Experimentally, BiZn2VO6 (P-1) has a band gap of 2.4 eV (powder, diffuse reflectance). HSE06 hybrid DFT gives BiZn2VO6 (P-1) a calculated direct gap Eg^dir of 4.08 eV.

Boltzmann equation in the hybrid HSE06 predicts that Ca3Al2P4 (C2/c) has a HSE06 BTE fraction of phonon thermal conductivity arising from intermode tunneling at 300 K of 13.12 %, a HSE06 Boltzmann-transport lattice thermal conductivity anisotropy (highest/lowest direction) at 300 K of 1.44, a lowest principal lattice thermal conductivity κ_lat at T = 300 K with the HSE06 hybrid functional of 2.01 W/(m·K), an average phonon linewidth-to-frequency ratio at 300 K from the Boltzmann transport equation with HSE06 of 1.94 % and a HSE06-BTE ⟨κl⟩ at 300 K of 2.53 W/(m·K).

AMSET without the carriers' screening of phonons (r²SCAN's bands fitted to HSE06's, with spin-orbit coupling) gives Be2TeSe (I-42d) an AMSET-calculated hole mobility μh at 600 K of 55 cm² V⁻¹ s⁻¹, an AMSET power factor S²σ at optimal hole doping at 600 K of 17.3 μW/(cm K²), a thermoelectric power from AMSET for 10¹⁹ holes/cm³ at 600 K of 368 uV/K, a figure of merit zT at 600 K and optimal hole doping, using an assumed value of κl of 0.63, a hole mobility μh at 600 K along the second-highest-mobility axis (AMSET) of 54 cm² V⁻¹ s⁻¹ and a polar optical phonon scattering rate of holes in the pure crystal at 600 K of 47.7 per ps.

r²SCAN+rVV10 gives YGeTe4 (Cmc21) a volume of 31.8 A^3/atom.

GGA-PBEsol gives a (111)-oriented surface of ZrTi2Sb (Cmcm) a WF of 3.59 eV.

PBEsol, from the optical spectrum gives Ti2NbBi (P42/mmc) (wavelength: 633, thickness: 10) a conduction-electron plasma energy of 3.53 eV.

r²SCAN+rVV10 gives CdZn2Te3 (Cc) a volume of 30.1 A^3/atom.

r2SCAN meta-GGA predicts that Rh3ZnB (Pm-3m) has a magnetic moment per atom of 0.00 μ_B/atom.

r²SCAN+rVV10 gives CaCuN (P4/mmm) a volume of 15.1 A^3/atom.

r2SCAN meta-GGA gives the (20-21) surface of Al4SiC4 (P63mc) (remark: may be polar) a surface energy γ of 2.07 J/m2.

Experimentally, Ba2YBiO6 (Fm-3m) has a volume of 15.73 Å³/atom (diffraction). HSE06 hybrid DFT gives Ba2YBiO6 (C2/m) a volume of 15.7 A^3/atom.

r2SCAN meta-GGA predicts that Nb3W (Fm-3m) has a volume of 17.4 A^3/atom.